Within CHGNet 0.3.0 (machine-learned potential), HgInPt (space group P3m1, #156) (-1.2% equibiaxial strain in (0001)) is found to have a volume of 22.7 Å³ per atom.
Sb2SnTe4 (space group R-3m, #166) (uniaxial strain ε = -3.6% along [11-20]) was studied in rev-vdW-DF2, where its lattice constant c equals 42.15 Å, its density equals 6.426 g/cm³, its mean distance to the nearest neighbour equals 3.062 Å, its shortest distance from Te to its first shell of neighbours equals 3.004 Å, its longest distance from Te to its first shell of neighbours equals 3.194 Å and its mean transverse strain equals 1.157 %. As measured, unstrained Sb2SnTe4 (R-3m) has a = 4.296, c = 41.542 Å (powder X-ray diffraction at room temperature). As measured, unstrained Sb2SnTe4 (trigonal, R-3m) has a density of 6.493 g/cm³ (calculated from lattice parameters).
Within rev-vdW-DF2, Al2SeS (space group P-6m2) is found to have a lowest optical phonon at the zone centre (negative if imaginary) of 27.01 cm⁻¹.
I7SeTa3 (space group P6_3mc, #186) (at 2 GPa) was studied in PBE0@PBE, where its computed band gap equals 1.86 eV.
C2PbSi (space group P3m1, #156) (P3m1 atomic arrangement with 12% mixed pairs) was studied in LDA, where its energy relative to the P63mc order equals 40.47 meV/atom.
As2In6PSb3 (space group P31m, #157) was studied in SevenNet-l3i5 (machine-learned potential), where its bulk modulus equals 43 GPa.
Within revPBE, NaPb (space group P4/mmm, #123) is found to have a density of states within about 0.2 eV of the Fermi level of 0.493 states/eV per atom.
Within r²SCAN, tetrataenite (FeNi) (remark: without LO-TO splitting) is found to have a top optical phonon of 304 cm⁻¹.
Within SevenNet-l3i5 (machine-learned potential), CSiTaV (space group R3m, #160) is found to have a lowest optical phonon at the zone centre (negative if imaginary) of 144.7 cm⁻¹.
Within PET-MAD-S 1.6 (machine-learned potential), a sheet of SnS2 (+3% biaxial strain in its plane) is found to have a lowest optical phonon at the zone centre (negative if imaginary) of 188.3 cm⁻¹.
InBNAs (space group P-6m2) was studied in PBEsol+D3(BJ), where its mean electron mass equals 0.18 electron masses.
Within optB88-vdW, Cu (space group Fm-3m) is found to have a volume of 12.0 Å³ per atom. When it is measured, the volume is 11.58 Å³/atom (diffraction).
Co3Cu (space group R-3m, #166) was studied in SevenNet-0 (machine-learned potential), where its bulk modulus equals 182 GPa.
wurtzite CdO (space group P63mc) was studied in PBE, where its lowest optical phonon at the zone centre (negative if imaginary) equals 59.20 cm⁻¹.
Cu2O2Pb (space group C2/c, #15) (-2.25% (010) biaxial strain, out-of-plane dimension fixed) was studied in PBE (remark: doubtful), where its hole mass (harmonic mean over directions) equals 1.338 m_e.
A sheet of GeS was studied in HSE06, where its computed band gap equals 2.40 eV.